Comparing methods with experiment: bulk modulus

### monoclinic Na3ScF6
| source | value | notes |
|---|---|---|
| expt. | 46 GPa | single crystal, high-pressure single-crystal X-ray diffraction |
| r2SCAN meta-GGA | 49 GPa | calculated |
| r2SCAN+rVV10 | 52 GPa | calculated |

### cubic Tb2O3
| source | value | notes |
|---|---|---|
| expt. | 148 GPa | C-type cubic bixbyite, powder, 300 K, high-pressure XRD |
| r2SCAN meta-GGA | 153 GPa | calculated |

### natrolite (Na2Al2Si3O10·2H2O)
| source | value | notes |
|---|---|---|
| expt. | 46.6 GPa | natrolite, isotropic polycrystalline average |
| expt. | 48.9 GPa | natrolite, single crystal, 298 K, adiabatic |
| r2SCAN meta-GGA | 53.7 GPa | calculated |

### fcc Fe (Fm-3m)
| source | value | notes |
|---|---|---|
| expt. | 127 GPa | fcc, zero-pressure term of linear pressure fit, synchrotron X-ray diffraction |
| PBE+rVV10L | 216.9 GPa | calculated |
| PET-OMat-S (machine-learned potential) | 109.5 GPa | calculated |

### cubic perovskite CsCaCl3 (Pm-3m)
| source | value | notes |
|---|---|---|
| expt. | 25.3 GPa | cubic perovskite, 290 K, high-pressure neutron powder diffraction |
| r2SCAN meta-GGA | 28 GPa | calculated |
| DFT-LDA | 33.36 GPa | calculated |
| the RPA on the bulk modulus (on r2SCAN's orbitals) | 29 GPa | calculated |
| DFT (PBE) | 24.08 GPa | calculated |
| DFT (PBEsol) | 27.43 GPa | calculated |

### SnSb2Te4 (R-3m)
| source | value | notes |
|---|---|---|
| expt. | 31.6 GPa | 300 K, high-pressure powder XRD |
| r2SCAN meta-GGA | 23 GPa | calculated |
| r2SCAN+rVV10 | 33 GPa | calculated |

### cubic perovskite CsCdF3
| source | value | notes |
|---|---|---|
| expt. | 63.31 GPa | cubic perovskite, 298 K, adiabatic, from single-crystal elastic constants, ultrasonic pulse |
| DFT (PBEsol) | 64.03 GPa | calculated |
| DFT (PBE) | 53.11 GPa | calculated |
| r2SCAN meta-GGA | 65.3 GPa | calculated |
| r2SCAN+rVV10 | 69 GPa | calculated |
| PET-OMat-S (machine-learned potential) | 53.19 GPa | calculated |

### β-CaCr2O4
| source | value | notes |
|---|---|---|
| expt. | 183 GPa | 295 K, synchrotron X-ray diffraction to 16.2 GPa |
| r2SCAN+U | 194 GPa | calculated |
| r2SCAN meta-GGA | 195 GPa | calculated |